Computed values

| Formula | Space group | System | measured | Theory | Remark | Result |
|---|---|---|---|---|---|---|
| rutile-type ZnF2 | - | - | volume = 11.55 Å³/atom (diffraction) | OFR2 | - | mean atomic volume 11.5 Å³ per atom |
| BaGa2Ge2O8 | #14 | - | - | revPBE | - | optical dielectric constant 3.03 |
| V6O13 | #12 | - | volume = 11.49 Å³/atom (diffraction) | vdW-DF-cx | - | mean atomic volume 11.3 Å³ per atom |
| LiH | Fm-3m | on the r2SCAN structure | - | CAM-B3LYP | - | calculated min. direct gap 7.28 eV |
| CuSiO3·H2O dioptase | - | - | a = 14.61, c = 7.8 Å (dioptase (phenacite type), 298 K, X-ray diffraction) | HSEsol | - | cell parameter a 14.493 Å; unit cell dimension c 7.684 Å |
| Tl2Cd2(SO4)3 | #198 | - | - | r2SCANh | - | calculated min. direct gap 5.93 eV |
| Td-WTe2 | - | - | - | vdW-DF2 | the same as without the splitting, since it is a metal in vdW-DF2 | frequency of the highest optical mode at Γ with LO–TO splitting 210 cm-1 |
| Fe4O5 | #63 | - | - | r2SCAN+U | in its own antiferromagnetic order | net magnetization 0.00 μB per atom |
| Fe7C3 | Pnma | - | - | vdW-DF3-opt2 | - | formation energy 0.00 eV atom⁻¹ |
| L12 ScPt3 | #221 | - | - | optB88-vdW | - | net magnetization 0.00 μB per atom |
| Zn2PN3 | #36 | - | - | AM05 | - | formation energy -0.43 eV atom⁻¹ |
| ThOSe | #129 | - | volume = 19.10 Å³/atom (diffraction) | HSE06+D3 | - | mean atomic volume 18.3 Å³ per atom |
| antifluorite Li2Te | #225 | - | - | r2SCANh | - | calculated energy gap 3.40 eV |
| rock-salt RbCl | Fm-3m | - | electronic permittivity = 2.19 (NaCl structure, square of refractive index) | r²SCAN | - | optical dielectric constant 2.24 |
| RbClO3 | #160 | - | - | r2SCAN, harmonic | - | frequency of the highest optical mode at Γ with LO–TO splitting 1021 cm-1 |
| rhombohedral AgTaO3 | #161 | - | volume = 12.10 Å³/atom (diffraction) | AM05 | - | mean atomic volume 12.0 Å³ per atom |
| Cu2NiSn | Fm-3m | - | volume = 13.26 Å³/atom (diffraction) | r2SCAN+D3 | - | mean atomic volume 13.2 Å³ per atom |
| smithsonite (ZnCO3) | R-3c | - | a = 4.653 Å (smithsonite) | r2SCAN0 | - | cell parameter a 4.622 Å; unit cell dimension c 14.922 Å |
| Sr2ZnSn2OS6 | P-421m | - | a = 9.664, c = 6.33 Å (tetragonal) | vdW-DF2 | - | cell parameter a 9.934 Å; unit cell dimension c 6.531 Å |
| BaYb2CuO5 | Pnma | - | - | HSE06, corrected for spin-orbit coupling | - | formation energy -2.67 eV atom⁻¹ |
| mullite-type PbAlO(BO3) | - | - | - | PBE, Reuss's bound, as under hydrostatic pressure | - | bulk modulus B0 61 GPa |
| β-Ag2Te | - | - | volume = 22.58 Å³/atom (295 K, diffraction) | B3LYP | - | mean atomic volume 30.5 Å³ per atom |
| α-ThC2 | - | - | formation enthalpy = -117.2 kJ/mol (monoclinic, 298 K) | vdW-DF2 | - | formation energy -0.41 eV atom⁻¹ |
| K2O2 | #64 | - | formation enthalpy = -494.1 kJ/mol (298.15 K) | MS2 | - | formation energy -1.14 eV atom⁻¹ |